{"formula": "SrTe", "sg": "P63/mmc", "xc": "DD-r²SCANH", "computed band gap [eV]": 3.2, "observed": "SrTe (Fm-3m): smallest direct gap 3.6 eV (optical spectroscopy)"}
{"formula": "MgMoSe4", "sg": "C2/c", "case": "+3% biaxial strain in the (010) plane", "xc": "HSE", "computed band gap [eV]": 0.5}
{"formula": "CdTlPSe", "sg": "R3m", "case": "fixed CdInPSe cell", "xc": "HSE", "computed band gap [eV]": 0.4}
{"formula": "YSc₃In₄", "sg": "I4/mmm", "xc": "r²SCAN", "computed band gap [eV]": 0.0}
{"formula": "GeSe", "sg": "Pnma", "case": "fixed SnSe cell", "xc": "evGW@r²SCAN", "computed band gap [eV]": 1.8, "observed": "unstrained GeSe (orthorhombic, Pnma): band gap 1.16 eV"}
{"formula": "InYTe2", "sg": "R3m", "case": "on the lattice of InBiTe2", "xc": "HSE", "computed band gap [eV]": 0.6}
{"formula": "Na₂CaHfTe₄", "sg": "P2/m", "case": "-2.4% biaxial strain parallel to (001), zero out-of-plane strain", "xc": "HSE", "computed band gap [eV]": 0.7}
{"formula": "Sr₂WO₅", "sg": "C2/c", "case": "+1.2% equibiaxial strain in (001)", "xc": "DSH", "computed band gap [eV]": 5.0, "observed": "unstrained Sr2WO5 (Pna21): band gap 4.0 eV (powder, UV-vis diffuse reflectance)"}
{"formula": "Sr₄SiGeO₈", "sg": "F222", "xc": "HLE16", "computed band gap [eV]": 5.4}
{"formula": "YScO3", "sg": "Imma", "case": "at 10 GPa", "xc": "GGA-PBEsol", "computed band gap [eV]": 3.8, "observed": "YScO3 (phase not stated): band gap 5.8 eV (film, co-sputtered on Ge)"}
{"formula": "CdSnPAs", "sg": "I2₁2₁2₁", "xc": "B3PW91", "computed band gap [eV]": 1.0}
{"formula": "Sc₂SiSe", "sg": "P4/mmm", "xc": "MS2", "computed band gap [eV]": 0.0}
{"formula": "27R-SiC", "xc": "GFN1-xTB (tight binding)", "computed band gap [eV]": 2.3, "observed": "SiC (α (hexagonal), P63mc): band gap 2.9 eV"}
{"formula": "Cd₄SnSe₅", "sg": "Imm2", "xc": "r²SCAN+D3(BJ)", "computed band gap [eV]": 1.4}
{"formula": "Ti5Ir4Al", "sg": "P4/mmm", "xc": "DFT-LDA", "computed band gap [eV]": 0.0}
{"formula": "Na2TiTeO6", "sg": "R3", "case": "-2.4% biaxial strain in the (0001) plane", "xc": "M05", "computed band gap [eV]": 5.7}